formula	space group	system	functional	remark	result	expt.
O4SiSr2	#139	-	PET-OMat-S (machine-learned potential)	-	shear modulus (Hill average) 80.24 GPa; Young's modulus (Hill average) 198.2 GPa; elastic constant C11 207.8 GPa; elastic constant C12 82.35 GPa; elastic constant C13 82.09 GPa; elastic constant C33 214.1 GPa	-
As2Se3	#12	-1.5% uniaxial strain parallel to [010]	HSE06+D3(BJ)	-	lowest optical phonon at the zone centre (negative if imaginary) 52.60 cm⁻¹	-
wurtzite BP	#186	-1.6% uniaxial strain parallel to [0001]	DFT (LDA)	-	calculated band gap 0.8 eV	unstrained BP (F-43m): band gap 2.0 eV (300 K)
C3W4	#65	-	DFT-PBEsol	-	density of states within about 0.2 eV of the Fermi level 0.383 states/eV per atom; shear modulus (Hill average) 210.3 GPa; Young's modulus (Hill average) 532.6 GPa; Poisson's ratio (Hill average) 0.266; longitudinal speed of sound in a polycrystal 6.321 km/s; transverse speed of sound in a polycrystal 3.569 km/s	-
ordered Ga0.5Al0.5BN2	#160	-	PET-OMAD-S (machine-learned potential)	-	elastic constant C44 111.0 GPa; Poisson's ratio (Hill average) 0.268; Vickers hardness (empirical estimate) 20.71 GPa; longitudinal speed of sound in a polycrystal 9.986 km/s; transverse speed of sound in a polycrystal 5.625 km/s; elastic Debye temperature 918.4 K	-
Al3CoTa2	#166	-	DFT-HSE06	-	volume 14 Å³/atom	-
Ni2Ti	#227	+1.6% uniaxial strain parallel to [001]	optB86b-vdW	-	calculated band gap 0.0 eV	-
ScGe	Cmcm	-0.8% biaxial strain in the (001) plane	DFT-HSE06	-	volume 19 Å³/atom	-
AuGaTi	#216	lattice parameters set to HfAuGa values	DFT-PBEsol	without LO-TO splitting	top optical phonon 191 cm-1	-
Cu4NbZn	#216	-	vdW-DF-cx	-	calculated band gap 0.0 eV	-
WSSe	Cm	-	BEEF-vdW	-	volume 21 Å³/atom	-
chalcopyrite GeP2Zn	#122	ε_biax = +2.4% in the (001) plane	DFT-HSE06	-	calculated smallest direct gap 1.790 eV	unstrained GeP2Zn (I-42d): smallest direct gap 2.34 eV (300 K, reflectance spectra)